crystal	symmetry	case	functional	remark	calculated band gap [eV]	measured
strontium tin selenide (SrSnSe$_2$)	Cm	-	LDA	-	0.3	-
CGe$_2$Pb$_4$Si	I$\bar{4}$2m	-	HSE	-	0.0	-
Cs$_2$SiP$_2$	Ibam	-	HSE	-	2.0	-
Cd$_4$Al$_2$PNO$_4$	Cm	-	LDA	-	0.1	-
B1 CdSe	-	+2.4% biaxial strain in the (110) plane, other dimensions held	GGA-PBEsol	-	0.0	unstrained CdSe (hexagonal, P63mc): band gap = 1.74 eV
ordered Zn$_{0.5}$Hg$_{0.5}$O	C2/c	-4.5% biaxial strain in the (001) plane	DD-PBE0	-	2.2	-
LaScPt$_2$Zn intermetallic	I$\bar{4}$m2	-1.5% biaxial strain in the (001) plane	WC	-	0.0	-
ordered ZnGe$_{0.5}$Si$_{0.5}$Sb$_{0.5}$P$_{1.5}$	P1	on the lattice of Zn2SnSiSbP3	rev-vdW-DF2	-	0.6	-
SrPdAl3	Fmm2	-	HSE	-	0.0	-
YAuOS	Cmme	-	evGW0@PBEsol	-	0.8	-
Rb3LaI6	C2/m	-	GGA-PBEsol	-	3.3	-
Heusler TiPd2Sn	Fm-3m	-	r2SCAN+SOC	-	0.0	-
ordered AgZnAl$_{0.5}$Ga$_{0.5}$Te$_3$	P1	at 3 GPa	HSE	-	1.3	-
SrCdSn intermetallic	P6$_3$mc	-	rMS-RPBEl	-	0.0	-
MgZr3N	Pm-3m	-	HISS+SOC	-	0.0	-
Sc$_2$AsSe	P4/mmm	-	WC+SOC	-	0.0	-
Cu4TiSe4	I-42m	on the lattice of Cu4TiS4	HSE	-	2.0	Cu4TiSe4 (cubic, sulvanite-related 2x2x2 superstructure, F-43c): band gap = 1.15 eV (film, spectroscopic ellipsometry)
Ta$_5$V intermetallic	P4/mmm	-	HSEsol	-	0.0	-
La2RuGe	Amm2	-	HSE	-	0.0	-
cobalt nickel germanide (Co$_2$NiGe$_3$)	C2/m	-	rVV10	-	0.0	-
HfPt$_2$S$_2$Se$_4$	Cm	-	DD-RSH-CAM	-	1.2	-
ordered GaAs$_{0.2}$Sb$_{0.8}$	I$\bar{4}$m2	-	r2SCAN+D3(BJ)+SOC	doubtful: the gap is so narrow that the bands may be crossed or inverted	0.1	GaAs0.2Sb0.8 (alloy, F-43m): band gap = 0.68 eV (polycrystal, 300 K, optical)
ordered AlP$_{0.75}$Sb$_{0.25}$	R3m	+1.2% uniaxial strain along [0001]	HSE	-	0.6	-
ordered Ga$_{0.75}$Al$_{0.25}$Sb	P$\bar{4}$3m	at 2 GPa	HSE	-	1.1	-
NOBrF$_4$	I4cm	at 3 GPa	vdW-DF-cx	-	1.5	-
Ra$_4$SO$_3$	C2/m	-	GGA-PBEsol	-	1.3	-
titanium nitride (Ti$_3$N)	P6$_3$22	-	HSE	-	0.0	-
Rh2O3(II)-type Ga$_2$O$_3$	-	+2% biaxial strain in the (100) plane, other dimensions held	HSE	-	3.9	unstrained Ga2O3 (monoclinic, C2/m): band gap = 4.9 eV
Cd4S2SeTe	I-42m	-	r2SCAN+rVV10	-	1.1	-
Au$_3$Pd intermetallic	Fmmm	-	HISS	-	0.0	-
BaAu$_2$SiTe$_3$Se	P1	-0.8% uniaxial strain along [100]	evGW0@r2SCAN	-	1.6	-
ordered Cd$_{0.5}$Hg$_{0.25}$Zn$_{0.25}$Se$_{0.75}$S$_{0.25}$	Pmm2	+2.4% biaxial strain in the (001) plane	HSE	-	1.2	-